DFT results

Al₂Co (P6̄2m, no. 189) was studied in PBEsol+DMFT, where its largest persistent d-electron local moment in the paramagnet equals 0.100 μB, its highest instantaneous on-site magnetic moment of the d electrons equals 1.337 μB and its quasi-particle mass in units of the bare band mass equals 1.223.
In experiments on unstrained Sn (Fd-3m), the volume is 34.19 Å³/atom (diffraction). Within PBEsol, diamond cubic tin ([110] axis strained uniaxially by -1%) is found to have an average volume per atom of 34.7 A^3/atom.
Within HSE06, magnesium aluminate spinel (ε_biax = -2.4% in the (111) plane, all other strains zero) is found to have a calculated band gap Eg of 7.64 eV.
Within HSE06, CoGeMoRh₅ (Pmmm, no. 47) is found to have a formation energy of -0.24 eV atom⁻¹.
ordered Ge₂.₅Si₀.₅C (R3m, no. 160) was studied in r²SCAN, where its calculated band gap Eg equals 0.00 eV.
Within PBEsol, Al₃InSb₅Sc (Imm2, no. 44) (remark: without LO-TO splitting) is found to have a top zone-centre optical mode of 320 cm-1.
Within MACE-MPA-0 (machine-learned potential), AlNbW (Imma, no. 74) is found to have a highest zone-center phonon frequency of the computed cell of 402.3 cm-1.
NiTi (P21/m) (-1% uniaxial strain along [100]) was studied in LDA, where its density of states within about 0.2 eV of the Fermi energy equals 0.761 states/eV per atom, its avg. Fermi velocity vF equals 1.962 10⁵ m/s, its strain energy per atom equals 0.400 meV/atom and its axial stress under uniaxial loading (tensile positive) equals -1.049 GPa.